First-principles data

| Crystal | Space group | Case | Method | Remark | Result | experimental value |
|---|---|---|---|---|---|---|
| (100) PdEuGe3 surface | I4mm, #107 | 8.9 Å film | HISS | - | magnetic moment per atom 1.40 μ_B/atom | - |
| GeSi2 | P21/m | - | HSE06 | - | heat of formation 0.02 eV/atom | - |
| BiAuPd14 | P4/mmm, #123 | neutral palladium vacancy (VPd) (site 5 of 5), 32-atom cell, from the pure elements | r2SCAN+SOC | doubtful: it includes the strain energy of another functional's geometry | defect formation enthalpy ΔHf 1.04 eV | - |
| Au4FBr3 | Cmm2 | neutral Au vacancy (next to 1 F), 32-atom cell | r2SCAN+D3(BJ) | - | largest displacement of a host atom 0.531 Å | - |
| CoTeMoO6 | P2_12_12, #18 | - | r2SCAN+rVV10 | not the ground state | cell volume per atom 12.8 Å3/atom | volume = 13.04 Å³/atom (298 K, diffraction) |
| Hf3N | P6322 | neutral N vacancy, 24-atom cell, Hf-rich | PET-OMat-S (machine-learned potential) | - | defect formation enthalpy ΔHf -0.07 eV | - |
| (110) SnPb3Se3Te surface | P4mm, #99 | 9.4 Å film | HISS | - | calculated band gap 0.65 eV | - |
| ZnHfO3 | R3c | - | HSE06+BSE | - | real part of the complex refractive index at 589 nm with excitonic effects 2.151 | - |
| In3BAs2Sb2 | Cm | (010) surface, 8.4 Å film | r2SCAN+D4 | doubtful: it includes the strain energy of another functional's geometry | surface energy per unit area 0.54 J/m2 | - |
| Ga4In8Sb5P7 | C2, #5 | - | r2SCAN | - | mass per unit volume 5.118 g/cm³; avg. NN distance rNN 2.548 Å; unit-cell parameter a 8.478 Å; b-axis length 36.27 Å; cell length c 6.016 Å; cell angle beta (conventional cell) 134.8 ° | - |
| (11-20) ordered Mg0.5Zn0.5S surface | P3m1, #156 | 3.9 Å film | HSE06 | - | ionization potential (IP) 7.23 eV | - |
| Pd4Cr | I4/m, #87 | - | PBEsol | not the ground state | bulk modulus K 187 GPa | - |